Within GGA-PBEsol, the (11-20) facet of MgHfAs2 [R-3m] (7.6 Å thick) is found to have a computed band gap of 0.18 eV.
The (1 1 0) facet of ScAuZnAl [F-43m] (9.1 Å thick) was studied in HSE, where its computed band gap equals 0.00 eV.
Within r²SCAN, the (0 1 0) facet of TiNbNi [Ima2] (12.1 Å thick) is found to have a computed band gap of 0.00 eV.
Within HSE12, tin dichloride [C2/m] is found to have a computed band gap of 3.05 eV. When SnCl2 (Pnma) is measured, the band gap is 3.9 eV (300 K, diffuse reflectance).
The (0001) facet of K2Na2HgAs2 [R-3m] (9.4 Å thick) was studied in GGA-PBEsol, where its computed band gap equals 0.81 eV.
Within BLYP, the (10-11) surface of Ir3Cu2 [R-3m] (6.9 Å film) is found to have a computed band gap of 0.00 eV.
The (010) surface of Ag2SiTe3 [Cc] (6.6 Å film) was studied in r²SCAN, where its computed band gap equals 0.26 eV.
The (1 0 0) facet of Hf2Ti2BiSb [I4mm] (7.9 Å thick) was studied in HSE, where its computed band gap equals 0.00 eV.
Within GGA-PBEsol, the (10-11) facet of Ba2SeH2 [P-3m1] (6.9 Å thick) is found to have a computed band gap of 2.09 eV.
Within HSE, MnIr2Ga4 [C2/m] is found to have a computed band gap of 0.00 eV.
The (1 0 1) facet of SrNi2Si2 [I4/mmm] (11.2 Å thick) was studied in HISS, where its computed band gap equals 0.00 eV.
Cr12AlGaGe2 [Fm-3] was studied in PBEsol+DMFT, where its computed band gap equals 0.00 eV.
A sheet of NiC4N2H8O4 [C2/m] (1 layer) was studied in r²SCAN+rVV10, where its computed band gap equals 2.62 eV.
Within HSE03, the (0001) facet of Ta4Mo3 [R-3m] (19.6 Å thick) is found to have a computed band gap of 0.00 eV.
Within HSE, the (1 0 0) facet of Au3GeSb [P-1] (8.5 Å thick) is found to have a computed band gap of 0.00 eV.
Within HSE, RuIr2Co [Cm] is found to have a computed band gap of 0.00 eV.
Within GGA-PBEsol, Sr2MgPt2Sn3 [Cm] is found to have a computed band gap of 0.00 eV.
Within HSE, the (0 1 0) facet of LiSrAs [Pnma] (9.0 Å thick) is found to have a computed band gap of 1.54 eV.
MgLaRhSi2 [I-4m2] was studied in r²SCAN+SOC, where its computed band gap equals 0.00 eV.
Within DFT-LDA, the (100) surface of Ir2Si [Pnma] (7.9 Å film) is found to have a computed band gap of 0.00 eV.
The (1 0 0) facet of CsK2Au2 [Cmc21] (10.3 Å thick) was studied in HSE, where its computed band gap equals 0.00 eV.
Within DFT-LDA, a two-dimensional (2D) nanosheet of HfZrVS6 [R3] (2-layer) is found to have a computed band gap of 0.00 eV.
Within r²SCAN, the (11-20) surface of MgYAlGe2 [P3m1] (4.2 Å film) is found to have a computed band gap of 0.80 eV.
A thin film exposing the (0001) face of FeCo4 (~8 Å thick ({111} of the parent cubic lattice)) was studied in rev-vdW-DF2+SOC, where its computed band gap equals 0.00 eV.